Compound; Symmetry; Case; Functional; Remark; Calculated smallest valence-to-conduction band gap at the same k-point [eV]; experiment
rock-salt LiCl; Fm-3m; at 7.5 GPa; GW (G0W0 from PBE); -; 9.794; LiCl (rock salt, Fm-3m) at ambient pressure: band gap 9.4 eV (mostly low-temperature values)
fluorite-type SrCl2; Fm-3m; at 1.5 GPa; GW (G0W0 from LDA); doubtful: the step to a band edge, which was taken from another method's bands, may not hold here; 8.095; SrCl2 (Fm-3m) at ambient pressure: band gap 7.5 eV
TiNiSi; F-43m; at 10 GPa; GW (G0W0 from PBE); -; 2.139; -
calcium carbodiimide; R-3m; +1.6% biaxial strain in the (0001) plane; HSE06@PBE; -; 5.504; -
antifluorite disodium selenide; Fm-3m; +1% biaxial strain in the (111) plane, other dimensions held; PBE0@PBE; -; 3.568; -
zinc-blende beryllium sulphide; -; at 9 GPa; DFT (r2SCAN); -; 6.236; -
MoSi2-type OsAl2; -; -1% biaxial strain in the (110) plane; GW (G0W0 from PBEsol); -; 1.932; -
ordered In0.5Al0.5P; P3m1; on the lattice of GaAlP2; HSE06@PBE; -; 2.777; In0.5Al0.5P (alloy, F-43m): smallest direct gap 2.61 eV (film, 6e+17 carriers per cm³, p-type cladding layer in laser structure, photoreflectance)
NaCl-type strontium monoselenide; -; +0.75% uniaxial strain along [001]; DFT (PBEsol); -; 2.626; unstrained SrSe (Fm-3m): smallest direct gap 4.47 eV (single crystal, optical spectra)
c-boron monoarsenide; -; +0.8% uniaxial strain along [001]; GFN1-xTB (tight binding); -; 3.432; unstrained BAs (zinc blende, F-43m): smallest direct gap 4.12 eV (300 K, spectroscopic ellipsometry)
rutile ZnF2; P42/mnm; +2% biaxial strain in the (001) plane; LDA+U; -; 4.232; unstrained ZnF2 (P42/mnm): band gap 7.0 eV
rutile magnesium difluoride; -; -1% uniaxial strain along [001]; DFT (PBEsol); -; 6.915; unstrained MgF2 (P42/mnm): band gap 12.4 eV (reflectance)